At the SevenNet-l3i5+D3(BJ) (machine-learned potential) level, Zr$_3$GeO$_8$ [I$\bar{4}$2m, no. 121] (uniaxial [100] strain of +1%) shows a V/N of 11 Å³ per atom. In the lab, unstrained Zr3GeO8 (I-42m) shows a volume of 10.91 Å³/atom (diffraction).